We ran HSE06 on Na$_3$Y$_3$HgO$_7$ (R3) and found that its theoretical smallest direct band-gap energy E$_g$,dir is 3.58 eV, its mass per unit volume is 5.72 g cm⁻³ and its energy relative to competing phases is 54 meV atom⁻¹. We ran HSE06+D3 on Cu$_3$BSe$_3$ (Pnma) and found that its theoretical smallest direct band-gap energy E$_g$,dir is 0.70 eV, its bandgap calculated with spin–orbit coupling (SOC) is 0.66 eV, its mass per unit volume is 5.88 g cm⁻³ and its energy relative to competing phases is 103 meV atom⁻¹. Experimentally, AlP (F-43m) has a smallest direct gap of 3.6 eV (cubic, 4.2 K, at Γ point) and a density of 2.42 g/cm³. We ran HSE06 on zinc-blende aluminum phosphide (F$\bar{4}$3m) and found that its theoretical smallest direct band-gap energy E$_g$,dir is 4.16 eV, its mass per unit volume is 2.34 g cm⁻³ and its energy relative to competing phases is -567 meV atom⁻¹. When silver(III) oxide (Fdd2) is calculated with HSE06, the theoretical smallest direct band-gap energy E$_g$,dir is 1.96 eV. We ran HSE06 on Tm$_2$CS (R$\bar{3}$m) (remark: 4f levels left out) and found that its theoretical smallest direct band-gap energy E$_g$,dir is 0.69 eV. When YAgBr$_4$ (Cmmm) is calculated with HSEsol, the theoretical smallest direct band-gap energy E$_g$,dir is 3.30 eV, the mass per unit volume is 4.58 g cm⁻³ and the energy relative to competing phases is 33 meV atom⁻¹. As measured, GaAs (F-43m) has a density of 5.32 g/cm³ (semi-insulating). As measured, GaAs (sphalerite, F-43m) has a band gap of 1.42 eV (298 K). When wurtzite gallium arsenide is calculated with r2SCANh, the theoretical smallest direct band-gap energy E$_g$,dir is 1.50 eV, the mass per unit volume is 5.31 g cm⁻³ and the energy relative to competing phases is 12 meV atom⁻¹. We ran HSE06 on SnV(BO$_3$)$_2$ (R$\bar{3}$) and found that its theoretical smallest direct band-gap energy E$_g$,dir is 2.32 eV. When In$_6$AlAs$_7$ (R3) is calculated with HSE06, the theoretical smallest direct band-gap energy E$_g$,dir is 0.77 eV and the bandgap calculated with spin–orbit coupling (SOC) is 0.64 eV. When BaSrTiGeO$_6$ (F$\bar{4}$3m) is calculated with HSE06, the theoretical smallest direct band-gap energy E$_g$,dir is 4.31 eV and the bandgap calculated with spin–orbit coupling (SOC) is 4.30 eV. We ran HSE06 on Rb$_3$Zr$_2$I$_6$Br (C2/c) and found that its theoretical smallest direct band-gap energy E$_g$,dir is 1.03 eV. When Cs$_4$Pt$_3$O$_3$(TeO$_3$)$_2$ (P31m) is calculated with HSE06, the theoretical smallest direct band-gap energy E$_g$,dir is 2.45 eV. We ran r2SCAN0 on K$_3$Na$_3$(BO$_3$)$_2$ (R$\bar{3}$c) and found that its theoretical smallest direct band-gap energy E$_g$,dir is 4.94 eV, its mass per unit volume is 2.49 g cm⁻³ and its energy relative to competing phases is 65 meV atom⁻¹. We ran HSE06+D3 on MgInI$_3$ (R$\bar{3}$) and found that its theoretical smallest direct band-gap energy E$_g$,dir is 2.94 eV, its bandgap calculated with spin–orbit coupling (SOC) is 2.52 eV, its mass per unit volume is 4.65 g cm⁻³ and its energy relative to competing phases is 89 meV atom⁻¹. In the lab, Y2SiO5 (C2/c) shows an optical gap of 6.69 eV (8 K) and a density of 4.54 g/cm³. We ran HSE06 on Y2SiO5 (P21/c) and found that its theoretical smallest direct band-gap energy E$_g$,dir is 6.72 eV, its bandgap calculated with spin–orbit coupling (SOC) is 6.54 eV, its mass per unit volume is 4.76 g cm⁻³ and its energy relative to competing phases is 24 meV atom⁻¹. When NaTaO2(SO4) (I4/mcm) is calculated with HSE06, the theoretical smallest direct band-gap energy E$_g$,dir is 4.65 eV.